First-principles data

[r2SCAN+U] Na3Cu2FeO6 in No. 12: cell volume per atom = 10.8 Å³/atom
[Boltzmann equation in r2SCAN] Cu4HfSe4 in No. 121: fractional contribution of intermode tunnelling to κ_ph at room temperature from the phonon Boltzmann equation in r2SCAN = 4.79 %, max-to-min anisotropy ratio of the phonon thermal conductivity at room temperature from r²SCAN BTE calculations = 1.28, worst-direction phonon thermal conductivity k_ph at room temperature (Boltzmann transport, r2SCAN) = 1.89 W m⁻¹ K⁻¹, r2SCAN Boltzmann-equation mean phonon linewidth relative to frequency at room temperature = 4.15 %, directionally averaged lattice thermal conductivity κ_L at room temperature from the r2SCAN phonon BTE = 2.24 W m⁻¹ K⁻¹
[r2SCAN+rVV10] TlSeS in No. 5: cell volume per atom = 26.8 Å³/atom
[r2SCANh] ilmenite AgSbO3: magnetization M = 0.00 μB/atom
[r²SCAN] Sc6Al2C in No. 225: cell volume per atom = 19.9 Å³/atom
[r2SCAN+rVV10] BaPdGe2 in Pmmn: magnetization M = 0.00 μB/atom
[r2SCAN, for the best-conducting or the mean polarisation] Hf9W4Co in No. 194 (remark: above a zero of ε1 at 1.50 eV that is too damped to count): first plasmon energy E_p (best-conducting or mean polarisation) = 20.42 eV
[r²SCAN] Hf3Os in I-42m, (112) surface: surface formation energy = 1.97 J m-2
[r²SCAN] HfPt4Zn3 in No. 51: cell volume per atom = 15.2 Å³/atom
[r²SCAN] FeC3O3S in P-1: bulk elastic modulus = 5 GPa
[HSE06] 8H-SiC in P63mc: theoretical band gap = 2.65 eV [experiment: band gap 2.86 eV (8H, indirect, exciton gap)]
[PBEsol] BeZnSi2As4 in I-4, temperature: 300, grain: 20: κ_L in the highest-conductivity direction (BTE, PBEsol, 300 K) = 36.56 W m⁻¹ K⁻¹, average κ_L at room temperature without isotope scattering (PBEsol, phonon BTE) = 36.71 W m⁻¹ K⁻¹, four-phonon scattering fraction for heat-carrying phonons at room temperature (BTE, PBEsol) = 10.1 %, mean free path at which the normalised cumulative κ_ph reaches 0.5 at room temperature in PBEsol BTE calculations = 382.7 nm, lattice thermal conductivity along the a axis at room temperature from the Boltzmann transport equation with the PBEsol functional = 36.56 W m⁻¹ K⁻¹, lattice thermal conductivity along the b axis at room temperature from the Boltzmann transport equation with PBEsol = 36.56 W m⁻¹ K⁻¹
[G₀W₀@r2SCAN] ScZr3N4 in No. 221: τ_e at 2 eV (G₀W₀) = 6.7 fs, λ_IMFP of electrons at an energy of 2 eV (G0W0) = 5.3 nm, λ_IMFP of electrons at an energy of 5 eV (G0W0) = 1.38 nm, quasihole lifetime at 2 eV from one-shot GW = 6.5 fs, hot-hole inelastic mean free path λ_h at 2 eV from one-shot GW = 5.6 nm
[LDA] Pt2Te3 in No. 166: cell volume per atom = 22.9 Å³/atom [experiment: volume 23.54 Å³/atom (diffraction)]
[Meep, on r2SCAN] La5CS4 in No. 12: extinction ratio of the wire-grid polariser at a wavelength of 365 nm = 8.1 dB, wire-grid transmission for the passed polarisation at 365 nm = 76 %
[r²SCAN] ThOs2Al2B in No. 123: G-modulus = 120 GPa, Young's modulus (Y) = 294 GPa
[DD-r2SCANH] ErSc(BO3)2 in No. 148 (remark: 4f levels left out): lowest direct band-to-band transition energy minus band gap in DD-r2SCANH = 0.00 eV
[r2SCAN's bands fitted to HSE06's (with spin-orbit coupling)] PdSeS in P212121, temperature: 600, bands: hse06, doping: 19: HSE06+SOC band gap of the bands used (negative for band overlap) = 0.83 eV
[r2SCAN+rVV10] Ho2Rh5B4 in No. 69: mass per unit volume = 10.09 g/cm3, formation energy with respect to competing phases = 2 meV atom⁻¹, density of states at the Fermi energy = 0.32 per eV per atom
[r2SCAN+rVV10] Ti13Ni2 in P-1: cell volume per atom = 16.0 Å³/atom
[HSE06, on the structure from r2SCAN+U] ScV2O6 in Cm: electronic contribution to the dielectric constant = 4.10
[B3LYP] wurtzite ZnO in P63mc: cell volume per atom = 12.3 Å³/atom [experiment: volume 11.80 Å³/atom (diffraction)]
[an independent-particle absorption spectrum (r2SCAN, shifted to HSE06's gap)] ordered Cd0.75Zn0.25Te in No. 121: theoretical energy of the absorption threshold above the fundamental gap = 0.04 eV, optical birefringence at 589 nm = 0.002, refractive index at a wavelength of 589 nm = 3.02
[HSE06] Dy2TeS2 in No. 62: E_f = -2.01 eV per atom
[linear response in r2SCAN] Cu2ZrGa in No. 194: λ_ep = 0.44
[r2SCAN, with independent particles] Sc3SiC in No. 127: thin-film extinction coefficient (k) at λ = 365 nm = 2.62, film n at 365 nm = 3.19
[r²SCAN] Cu2MnTe3 in No. 44: cell volume per atom = 26.7 Å³/atom
[Boltzmann equation in r2SCAN] monoclinic Cu2GeS3, temperature: 300: orientationally averaged κ_lat at room temperature from r2SCAN = 6.01 W m⁻¹ K⁻¹, worst-direction phonon thermal conductivity k_ph at room temperature (Boltzmann transport, r2SCAN) = 5.77 W m⁻¹ K⁻¹, max-to-min anisotropy ratio of the phonon thermal conductivity at room temperature from r²SCAN BTE calculations = 1.10, r2SCAN Boltzmann-equation mean phonon linewidth relative to frequency at room temperature = 3.45 % [experiment: thermal conductivity 1.2 W/(m K) (polycrystal, 298 K)]
[r²SCAN] AgAlGeSe4 in I-4: mass per unit volume = 4.88 g/cm3, formation energy with respect to competing phases = -1 meV atom⁻¹, cohesive energy (E_coh) = 3.48 eV per atom
[PBEsol with the coupling to phonons] cubic Laves phase CaRh2: Sommerfeld coefficient = 24.53 mJ/(mol K²)
[HSE06, of the electrons alone, at long wavelengths] AlTaO4 in No. 60: birefringence Δn = 0.091, optical index n = 2.060
[r2SCAN with the coupling to phonons] CuS2 in No. 58: r2SCAN electronic specific heat coefficient γ, including any spin-orbit correction = 4.25 mJ/(mol K²)